crystal, space group, system, theory, remark, calculated minimum direct energy gap [eV], measured
monoclinic BaSrTi2O6 (BST50), Pm, -, GW (G0W0@PBE), -, 4.255, "BaSrTi2O6 (alloy, Pm-3m): smallest direct gap = 3.96 eV (film, optical transmittance)"
tetragonal Ge2ZrTiO6, I4mm, -, AM05, -, 2.665, -
triclinic Mg2Zn2Si4P3N5, P1, uniaxial strain ∥ [100]: +1%, HSE06, -, 2.853, -
rhombohedral InAlO3, R32, "(10-10) plane strained biaxially by -3.6%, remaining dimensions unchanged", HSE06@PBE, -, 4.820, -
wurtzite-derived zinc silicon nitride, -, -, HSE06@PBE, -, 4.975, -
CsLi3O2, P-3m1, -, HSE06, -, 3.379, -
Janus SnSSe, P3m1, -2.4% biaxial strain in the (0001) plane, HSE06@PBE, -, 2.097, -
Ca2ZrSnO6, I4/m, -, PBE, -, 4.063, -
trigonal NaPSeTe, P3m1, lattice fixed to that of NaAsSeTe, HSE06@PBE, -, 0.391, -
Pb5S2Se3, Immm, at 0.5 GPa, PBEsol, doubtful: the gap is so narrow that the bands may be crossed or inverted, 0.070, -
tetragonal ZrGeO4 (zirconium germanate), I-4m2, -, PBEsol+U, -, 2.973, -
trigonal SnSi5C6, P3m1, -, GFN1-xTB (tight binding), -, 2.543, -